Formula	Space group	Case	Theory	Remark	Result	expt.
orthorhombic RuPtCu2Al8	C222	-	r2SCAN meta-GGA	-	density of states within about 0.4 eV of the Fermi level 0.397 states/eV per atom	-
trigonal WNbAl10	P312	-2% [0001] uniaxial strain	vdW-DF	doubtful	density of states within about 0.4 eV of the Fermi level 0.295 states/eV per atom	-
tetragonal Mo9PtRuCu	P4mm	-	DFT (PBEsol)	-	density of states within about 0.4 eV of the Fermi level 0.872 states/eV per atom	-
orthorhombic HfTi2NbSi8	Amm2	biaxially strained by +4.5% in the (001) plane	DFT-LDA	-	density of states within about 0.4 eV of the Fermi level 0.379 states/eV per atom	-
orthorhombic MnAl6	-	-	DFT (PBEsol)	-	density of states within about 0.4 eV of the Fermi level 0.334 states/eV per atom	-
tetragonal ThFe4Al8	I4/mmm	-	r2SCAN meta-GGA	-	density of states within about 0.4 eV of the Fermi level 0.514 states/eV per atom; spin polarisation near the Fermi level -36.41 %; largest spin moment on one atom 2.014 μB	ordered moment 1 μB (powder, for Fe, 1.5 K, neutron diffraction)
W3N8	Cmmm	-0.5% biaxial strain in the (100) plane	rev-vdW-DF2	-	density of states within about 0.4 eV of the Fermi level 0.737 states/eV per atom	-
tetragonal Pb3CdTe4	I4/mmm	-	r2SCAN meta-GGA	-	density of states within about 0.4 eV of the Fermi level 0.199 states/eV per atom; energy relative to the P4/mmm order -0.558 meV/atom	-
Fe3GaB	Pm-3m	spins ferromagnetic	PW91	-	density of states within about 0.4 eV of the Fermi level 0.908 states/eV per atom; spin polarisation near the Fermi level -50.70 %; largest spin moment on one atom 1.514 μB	-
orthorhombic Sc2Pt3Si2	Pbam	biaxially strained by +1.5% in the (010) plane	PW91	-	density of states within about 0.4 eV of the Fermi level 0.266 states/eV per atom	-
rhombohedral ZrTa6C7	R-3m	+1.5% biaxial strain in (0001), no Poisson relaxation	DFT (PBEsol)	-	density of states within about 0.4 eV of the Fermi level 0.304 states/eV per atom; energy relative to the unstrained cell 11.77 meV/atom; mean in-plane stress, positive in tension 10.89 GPa	-
hexagonal V2STe2	P-6m2	ferromagnetic (11-20) planes stacked antiferromagnetically	TPSS	-	density of states within about 0.4 eV of the Fermi level 0.674 states/eV per atom; largest spin moment on one atom 1.307 μB	-
orthorhombic NbW3S8	Pmm2	-1.2% [001] uniaxial strain	PBE+D3(BJ)	-	density of states within about 0.4 eV of the Fermi level 0.231 states/eV per atom; energy relative to the unstrained cell 1.874 meV/atom; uniaxial stress, positive in tension -2.750 GPa	-
orthorhombic TaW3S8	Pmm2	-3% biaxial strain in (010), no Poisson relaxation	r2SCAN+D3(BJ)	-	density of states within about 0.4 eV of the Fermi level 0.252 states/eV per atom; energy relative to the unstrained cell 33.12 meV/atom; mean in-plane stress, positive in tension -10.22 GPa	-
monoclinic ordered Si2.5Ge0.5Sb4	Pm	-	DFT (PBE)	-	density of states within about 0.4 eV of the Fermi level 0.318 states/eV per atom	-
TaV3O8	Amm2	+1% uniaxial strain along [010]	DFT (PBEsol)	-	density of states within about 0.4 eV of the Fermi level 0.402 states/eV per atom; spin polarisation near the Fermi level 79.24 %; largest spin moment on one atom 1.618 μB; energy relative to the unstrained cell 0.529 meV/atom; uniaxial stress, positive in tension 1.461 GPa	-